Simulation summary

formula, symmetry, system, theory, remark, result, measured
VZr₂S₂Se₄, P3m1, -, r2SCAN+SOC, -, DOS within ~0.2 eV of E_F 0.255 states/eV per atom; maximum local spin moment 1.468 Bohr magnetons; largest magnitude of the atomic orbital moment μ_L 0.040 Bohr magnetons, -
BaCaAl4Se4Te4, C222, +0.75% uniaxial strain along [010], PET-OMAD-S (machine-learned potential), -, cell volume per atom 29.8 Å3/atom, -
SrRuO3, P63mc, at 15 GPa, DFT-r2SCAN, -, cell volume per atom 11.8 Å3/atom, SrRuO3 (Pnma) at ambient pressure: volume 12.08 Å³/atom (diffraction)
Y₃Si, R-3m, -, PET-OMat-S (machine-learned potential), without LO-TO splitting, ω_max(Γ) 314 1/cm, -
Cu₂SrO₂, I4₁/amd, -, DFT-PBEsol, -, calculated electronic band gap 1.70 eV, "optical gap 3.34 eV (at an unstated temperature, by spectroscopic ellipsometry, on a polycrystal)"
ZnCa₂O₃, P-3m1, -, vdW-DF-C09, -, incompressibility 129 GPa, -
GaAlPd₂Mg₆, Pmm2, +0.5% [010] uniaxial strain, DFT-PBEsol, -, DOS within ~0.2 eV of E_F 0.361 states/eV per atom; stress along the uniaxial loading direction (positive for tension) 0.430 GPa, -
SnTiAgS₄, Imma, -1% [001] uniaxial strain, DFT-r2SCAN, -, maximum distance from Ag to its first-shell neighbors 2.521 Å; mean ε_trans 0.411 %, -
CO2, P42/mnm, at 2 GPa, DD-RSH-CAM, -, calculated smallest valence-to-conduction band gap at the same k-point 12.70 eV, -
ZnHg₂Cd₃Te₆, P3m1, under biaxial strain of +2.4% in the (0001) plane, DFT-HSE06, -, cell volume per atom 35.4 Å3/atom, -
NbTiVS₆, Cm, -1.5% [010] uniaxial strain, rev-vdW-DF2, -, cell volume per atom 18.2 Å3/atom, -
C₄₈H₂₀Cl₄, P-1, -, PET-MAD-S 1.6+D3(BJ) (machine-learned potential), doubtful: the cell isn't fully relaxed, formation energy from the elements -0.02 eV per atom, -
PtRuLaSi₂, P4/nmm, -, HSE03, -, DOS within ~0.2 eV of E_F 0.345 states/eV per atom, -
Ga₂S₂Te, I4₁md, "under uniaxial strain of +1% in the [100] direction, other dimensions fixed", DFT-r2SCAN, doubtful, direction-averaged hole mass m_h (harmonic mean) 1.723 m₀, -
Mg2SnSe4, Fd-3m, -, LAK, -, formation energy from the elements -0.91 eV per atom, -
CdSbTe₂Cl, C2/m, -, DFT-r2SCAN, -, calculated smallest valence-to-conduction band gap at the same k-point 1.067 eV, -